DFT results

* ZnHg₂SSe₂ in #156, pressure: 1.5 GPa: CHGNet 0.3.0 (machine-learned potential) cell volume per atom 24.6 Å³/atom
* Li₃NbS₂Se₂ in #35: HSE06 hybrid DFT cell volume per atom 29.5 Å³/atom
* Hg₂Mg₂S₃Te in #8: PET-OMAD-S (machine-learned potential) cell volume per atom 26.1 Å³/atom
* SrB2O3F2 in P31m: DFT-LDA cell volume per atom 9.3 Å³/atom
* Ga3BN2P2 in P3m1: LAK cell volume per atom 14.0 Å³/atom
* BaLaPt₄ in #216: MACE-MPA-0 (machine-learned potential) cell volume per atom 21.1 Å³/atom
* AlAsS₄ in #82: DFT-LDA cell volume per atom 21.9 Å³/atom
* AuAgIn₂ in #156, pressure: 4 GPa: MACE-MPA-0 (machine-learned potential) cell volume per atom 20.7 Å³/atom
* Nb6MoRu in Pmmm: r2SCAN meta-GGA cell volume per atom 17.0 Å³/atom
* C₇H₄Br₂O in #11, +1.5% biaxial strain parallel to (010): rVV10 cell volume per atom 12.9 Å³/atom; vs experimental value: unstrained C7H4Br2O (P21/m): volume = 12.96 Å³/atom (123 K, diffraction)
* Y₅HfZn₆ in #71: r2SCAN meta-GGA cell volume per atom 21.6 Å³/atom
* ordered PbSe₀.₅Te₀.₅ in #227: r2SCAN meta-GGA cell volume per atom 32.1 Å³/atom
* Ru₄PtRh₃Co₆ in #6: SevenNet-l3i5 (machine-learned potential) cell volume per atom 13.0 Å³/atom
* MgZrTe₂ in #194, pressure: 0.5 GPa: r2SCAN meta-GGA cell volume per atom 25.1 Å³/atom
* Ca₂CeIn₉ in #139: SevenNet-l3i5 (machine-learned potential) cell volume per atom 26.3 Å³/atom
* MnIrCoAl in #93: r2SCAN meta-GGA cell volume per atom 12.8 Å³/atom
* Mn₂NiMoO₆ in #146, pressure: 2 GPa: r2SCAN meta-GGA (remark: doubtful) cell volume per atom 10.2 Å³/atom
* BaMgNi₅P₂ in #123, +0.5% [110] uniaxial strain: r2SCAN meta-GGA cell volume per atom 15.5 Å³/atom
* MnSnSe₄ in #10, parallel spin configuration: DFT-LDA cell volume per atom 21.9 Å³/atom
* MoWCoNi2Si4 in C2: r2SCAN meta-GGA cell volume per atom 13.9 Å³/atom
* Mg2NiAg in Fm-3m: HSE12s cell volume per atom 16.1 Å³/atom
* NbSn₂Se₂S₄ in #12, +0.75% biaxial strain parallel to (001): rVV10 cell volume per atom 24.3 Å³/atom
* Zr₂RuGe₂ in #127: HSE06 hybrid DFT cell volume per atom 17.3 Å³/atom
* BaAl4 in I4/mmm, -0.75% biaxial strain in the (001) plane: DFT (PBEsol) cell volume per atom 22.7 Å³/atom
* LaPtSnSi in #63: BEEF-vdW cell volume per atom 23.1 Å³/atom
* Ti₃MoSi₄ in #6, -4.5% biaxial strain parallel to (001): r2SCAN meta-GGA cell volume per atom 13.9 Å³/atom
* In₂W₃O₁₂ in #60: HSE06 hybrid DFT cell volume per atom 19.1 Å³/atom; vs experimental value: volume = 18.38 Å³/atom (diffraction)
* MgPtGa in #107: SCAN+rVV10 cell volume per atom 15.2 Å³/atom
* BaMn₂NP in #63, pressure: 10 GPa: MACE-MPA-0 (machine-learned potential) (remark: not the ground state) cell volume per atom 14.1 Å³/atom
* CaFe₂Si₂ in #139, -3% [001] uniaxial strain: DFT-LDA cell volume per atom 14.3 Å³/atom
* Au4In3Sn3 in P3m1: DFT (PBEsol) cell volume per atom 23.1 Å³/atom
* Mn₂Ga₂S₅ in #164, AFM, alternating (11-20) planes: rev-vdW-DF2 cell volume per atom 19.6 Å³/atom